Simulation summary

Formula & Space group & System & Theory & Remark & Highest Γ-point phonon frequency [cm⁻¹] & observed \\
\hline
AlBN$_{2}$ & #6 & - & r²SCAN+rVV10 & without LO-TO splitting & 1420 & - \\
In5GaAs2P4 & C2 & - & r2SCAN & without LO-TO splitting & 341 & - \\
Zn$_{2}$HgS$_{2}$Te & #156 & - & PET-MAD-S 1.6 (machine-learned potential) & without LO-TO splitting & 324 & - \\
cadmium indium sulfide & #111 & - & r2SCAN & without LO-TO splitting & 323 & CdIn2S4 (spinel, Fd-3m): highest zone-centre phonon 374 cm⁻¹ (76 K, A1g, Raman) \\
Ca2MgPd2 & Immm & - & PBEsol & without LO-TO splitting & 289 & - \\
AlGa$_{2}$Mn$_{3}$ & #65 & - & PBEsol & without LO-TO splitting & 337 & - \\
Ga2Se2Te & I41md & - & r2SCAN & without LO-TO splitting & 285 & - \\
HgCu$_{2}$GeSSe$_{3}$ & #8 & at 2 GPa & PET-OMat-S (machine-learned potential) & without LO-TO splitting & 331 & - \\
lead(IV) oxide & #141 & (100)-plane biaxial strain: +3% & LDA & without LO-TO splitting & 676 & unstrained PbO2 (P42/mnm): highest zone-centre phonon 653 cm⁻¹ (Raman) \\
tin(IV) sulfide & #166 & (0001)-plane biaxial strain: -0.8% & HSE06+D3(BJ) & without LO-TO splitting & 383 & unstrained SnS2 (P-3m1): highest zone-centre phonon 339 cm⁻¹ (single crystal, room-temperature far-infrared reflectivity) \\
bromine pentafluoride & #36 & at 1.5 GPa & HSE06+D3(BJ) & without LO-TO splitting & 722 & - \\
Al$_{2}$GaSb$_{3}$ & #20 & - & PBEsol & without LO-TO splitting & 328 & - \\
CdAuNi$_{2}$ & #123 & - & r2SCAN & without LO-TO splitting & 224 & - \\
NaCl-type cadmium sulphide & - & +1.5% [001] uniaxial strain & vdW-DF-C09 & without LO-TO splitting & 167 & CdS (F-43m): highest zone-centre phonon 246 cm⁻¹ (film, 4.1 nm, 100 K, in situ resonant Raman) \\
ZnAuAgSiSe$_{4}$ & #82 & - & r2SCAN & without LO-TO splitting & 400 & - \\
Ti3C & Immm & - & MACE-MPA-0 (machine-learned potential) & without LO-TO splitting & 514 & - \\
AlAgZr$_{2}$ & #123 & +0.5% [110] uniaxial strain & HSE06 & without LO-TO splitting & 298 & - \\
GeGaSbSe & #156 & - & LDA & doubtful: it relaxed to a cell whose proportions differ from the given one's by over 8%; without LO-TO splitting & 286 & - \\
Pb$_{2}$Co$_{2}$Sr & #139 & - & HSE06 & without LO-TO splitting & 224 & - \\
V$_{2}$MgTe$_{4}$ & #12 & - & PBEsol & without LO-TO splitting & 262 & - \\
AlGaBAs$_{3}$ & #156 & at 7.5 GPa & r2SCAN & without LO-TO splitting & 671 & - \\
GaInNa$_{2}$H$_{4}$ & #38 & +2.4% [001] uniaxial strain & r2SCAN & without LO-TO splitting & 1661 & - \\
potassium peroxydicarbonate & #167 & - & HSE06 & without LO-TO splitting & 1464 & - \\
Cd$_{3}$Mg$_{2}$Se$_{3}$Te$_{2}$ & #160 & uniaxial strain ∥ [0001]: -3.6%, transverse dimensions constant & PBEsol & without LO-TO splitting & 321 & - \\